According to Stillinger-Weber (force field), trigonal Cd₆S₅Se [P3m1] has a G_VRH of 39.60 GPa, an aggregate Young's modulus Y (VRH) of 97.30 GPa, a stiffness matrix element C11 of 114.6 GPa, a stiffness matrix element C12 of 34.53 GPa, a stiffness matrix element C13 of 30.09 GPa and a stiffness matrix element C33 of 119.1 GPa.
According to MACE-MPA-0 (machine-learned potential), rhombohedral Ru₄CSi₃ [R3] has a G_VRH of 74.38 GPa, an aggregate Young's modulus Y (VRH) of 192.9 GPa, a stiffness matrix element C11 of 286.9 GPa, a stiffness matrix element C12 of 116.1 GPa, a stiffness matrix element C13 of 72.28 GPa and a stiffness matrix element C33 of 329.8 GPa.
According to MACE-MPA-0 (machine-learned potential), rhombohedral Hf₅CAs₄ [R-3m] has a G_VRH of 73.57 GPa, an aggregate Young's modulus Y (VRH) of 188.9 GPa, a stiffness matrix element C11 of 248.8 GPa, a stiffness matrix element C12 of 76.40 GPa, a stiffness matrix element C13 of 116.4 GPa and a stiffness matrix element C33 of 195.7 GPa.
According to MACE-MPA-0+D3(BJ) (machine-learned potential), monoclinic ordered Cd₀.₅Hg₀.₅S [Cm] has a G_VRH of 12.52 GPa, an aggregate Young's modulus Y (VRH) of 34.97 GPa, a polycrystalline Poisson's ratio ν (Hill average) of 0.396, a longitudinal sound velocity vl (polycrystalline) of 3.462 km s⁻¹, a polycrystalline transverse sound velocity of 1.434 km s⁻¹ and a Debye temperature (elastic) of 163.7 K.
At the MACE-MPA-0 (machine-learned potential) level, SrHfZn4Sb4 [P2/m] (remark: doubtful: it relaxed to a cell whose proportions differ from the given one's by over 8%) shows a G_VRH of 17.96 GPa, an aggregate Young's modulus Y (VRH) of 47.72 GPa, a polycrystalline Poisson's ratio ν (Hill average) of 0.329, a longitudinal sound velocity vl (polycrystalline) of 3.199 km s⁻¹, a polycrystalline transverse sound velocity of 1.616 km s⁻¹ and a Debye temperature (elastic) of 185.7 K.
At the SevenNet-0 (machine-learned potential) level, MoSn3S7Te [R3m] shows a G_VRH of 13.44 GPa, an aggregate Young's modulus Y (VRH) of 35.01 GPa, a stiffness matrix element C11 of 45.97 GPa, a stiffness matrix element C12 of 19.42 GPa, a stiffness matrix element C13 of 19.38 GPa and a stiffness matrix element C33 of 58.16 GPa.
At the DFT-LDA level, tetragonal CsGaF₄ [I-4m2] shows a G_VRH of 11.61 GPa, an aggregate Young's modulus Y (VRH) of 30.72 GPa, a stiffness matrix element C11 of 53.77 GPa, a stiffness matrix element C12 of 10.99 GPa and a stiffness matrix element C13 of 23.13 GPa.
At the PET-OMat-S (machine-learned potential) level, tetragonal HfCu₂Al [P4mm] shows a G_VRH of 46.20 GPa, an aggregate Young's modulus Y (VRH) of 123.3 GPa, a stiffness matrix element C11 of 150.1 GPa, a stiffness matrix element C12 of 115.7 GPa, a stiffness matrix element C13 of 104.3 GPa and a stiffness matrix element C33 of 166.2 GPa.
According to Stillinger-Weber (force field), rhombohedral Zn₆Se₅Te [R3] has a G_VRH of 31.93 GPa, an aggregate Young's modulus Y (VRH) of 83.17 GPa, a stiffness matrix element C11 of 115.1 GPa, a stiffness matrix element C12 of 50.27 GPa, a stiffness matrix element C13 of 45.18 GPa and a stiffness matrix element C33 of 119.5 GPa.
At the SevenNet-0 (machine-learned potential) level, tetragonal La₂MnTi₃O₁₀ [I-4m2] shows a G_VRH of 56.84 GPa, an aggregate Young's modulus Y (VRH) of 149.0 GPa, a stiffness matrix element C11 of 270.4 GPa, a stiffness matrix element C12 of 86.56 GPa, a stiffness matrix element C13 of 102.0 GPa and a stiffness matrix element C33 of 131.0 GPa.
At the MACE-MPA-0 (machine-learned potential) level, trigonal PtNiCu [P3m1] shows a G_VRH of 72.43 GPa, an aggregate Young's modulus Y (VRH) of 192.4 GPa, a stiffness matrix element C11 of 325.8 GPa, a stiffness matrix element C12 of 148.7 GPa, a stiffness matrix element C13 of 114.9 GPa and a stiffness matrix element C33 of 284.5 GPa.
According to PET-OMat-S (machine-learned potential), tetragonal ordered W₀.₅Mo₀.₅O₃ [P4/mmm] has a G_VRH of 122.2 GPa, an aggregate Young's modulus Y (VRH) of 306.0 GPa, a stiffness matrix element C11 of 372.7 GPa, a stiffness matrix element C12 of 217.8 GPa, a stiffness matrix element C13 of 30.57 GPa and a stiffness matrix element C33 of 549.9 GPa.
According to WC, VFeSb [F-43m] (on the lattice of NbFeSb) has a G_VRH of 41.65 GPa, an aggregate Young's modulus Y (VRH) of 101.0 GPa, a stiffness matrix element C11 of 163.9 GPa, a stiffness matrix element C12 of 5.86 GPa and a stiffness matrix element C44 of 26.32 GPa.
According to PET-OMat-S (machine-learned potential), rhombohedral TiRuFe₂O₆ [R3] has a G_VRH of 64.11 GPa, an aggregate Young's modulus Y (VRH) of 172.7 GPa, a stiffness matrix element C11 of 282.5 GPa, a stiffness matrix element C12 of 155.8 GPa, a stiffness matrix element C13 of 151.7 GPa and a stiffness matrix element C33 of 222.8 GPa.
At the MACE-MPA-0 (machine-learned potential) level, Ru4CoPtNi2 [P4/mmm] shows a G_VRH of 127.7 GPa, an aggregate Young's modulus Y (VRH) of 332.1 GPa, a stiffness matrix element C11 of 407.8 GPa, a stiffness matrix element C12 of 201.0 GPa, a stiffness matrix element C13 of 220.3 GPa and a stiffness matrix element C33 of 395.5 GPa.
According to MACE-MPA-0 (machine-learned potential), monoclinic Ga₂AlBSb₄ [Cm] has a G_VRH of 24.91 GPa, an aggregate Young's modulus Y (VRH) of 65.08 GPa, a polycrystalline Poisson's ratio ν (Hill average) of 0.306, an empirical-model Hv of 3.761 GPa, a longitudinal sound velocity vl (polycrystalline) of 4.162 km s⁻¹ and a polycrystalline transverse sound velocity of 2.199 km s⁻¹.
In the lab, GaAs (F-43m) shows a shear modulus of 46.6 GPa, a Young's modulus of 119 GPa (single crystal), a C11 of 118.8 GPa (single crystal, 293 K, ultrasonic), a C12 of 53.8 GPa (zincblende, 300 K, recommended value) and a C44 of 59.4 GPa (zincblende, single crystal, pure). According to r²SCAN, zincblende GaAs [F-43m] has a G_VRH of 46.01 GPa, an aggregate Young's modulus Y (VRH) of 113.9 GPa, a stiffness matrix element C11 of 115.8 GPa, a stiffness matrix element C12 of 50.76 GPa and a stiffness matrix element C44 of 58.03 GPa.
In experiments on CdS (P63mc), the Young's modulus is 42 GPa. In experiments on CdS (hexagonal, P63mc), the shear modulus is 15 GPa (293 K, polycrystal average from single-crystal data). At the PBE+D3(BJ) level, zincblende CdS shows a G_VRH of 15.84 GPa, an aggregate Young's modulus Y (VRH) of 43.52 GPa, a stiffness matrix element C11 of 68.86 GPa, a stiffness matrix element C12 of 51.93 GPa and a stiffness matrix element C44 of 24.07 GPa.
According to MEAM (force field), tetragonal NiPd [P4/mmm] (ordered, space group P4/mmm, 22% unlike pairs) has a G_VRH of 66.15 GPa, an aggregate Young's modulus Y (VRH) of 177.7 GPa, a stiffness matrix element C11 of 313.3 GPa, a stiffness matrix element C12 of 112.4 GPa, a stiffness matrix element C13 of 155.9 GPa and a stiffness matrix element C33 of 227.3 GPa.
According to SevenNet-0 (machine-learned potential), monoclinic Sn₃GeSi₂N₈ [Pm] has a G_VRH of 48.09 GPa and an aggregate Young's modulus Y (VRH) of 127.5 GPa.
According to r²SCAN, Si7Ge [P-43m] has a G_VRH of 67.33 GPa, an aggregate Young's modulus Y (VRH) of 163.1 GPa, a stiffness matrix element C11 of 163.1 GPa, a stiffness matrix element C12 of 59.38 GPa and a stiffness matrix element C44 of 80.20 GPa.
According to PET-OMAD-S (machine-learned potential), orthorhombic Be₇HgSe₆Te₂ [Amm2] has a G_VRH of 38.94 GPa and an aggregate Young's modulus Y (VRH) of 97.79 GPa.
According to SevenNet-l3i5 (machine-learned potential), cubic VRuSi [F-43m] has a G_VRH of 45.72 GPa, an aggregate Young's modulus Y (VRH) of 127.7 GPa, a stiffness matrix element C11 of 266.2 GPa, a stiffness matrix element C12 of 176.1 GPa, a stiffness matrix element C44 of 46.18 GPa and a polycrystalline Poisson's ratio ν (Hill average) of 0.397.
Measurements on Mo (Im-3m) find a Young's modulus of 324 GPa (wire). Measurements on Mo (bcc, Im-3m) find a shear modulus of 123 GPa and a Poisson's ratio of 0.293 (298 K). At the EAM (force field) level, cubic Mo [Fm-3m] (remark: doubtful: the cell is unstable against strain in DFT) shows a G_VRH of 53.41 GPa, an aggregate Young's modulus Y (VRH) of 141.5 GPa, a stiffness matrix element C11 of 174.9 GPa, a stiffness matrix element C12 of 113.9 GPa, a stiffness matrix element C44 of 77.71 GPa and a polycrystalline Poisson's ratio ν (Hill average) of 0.324.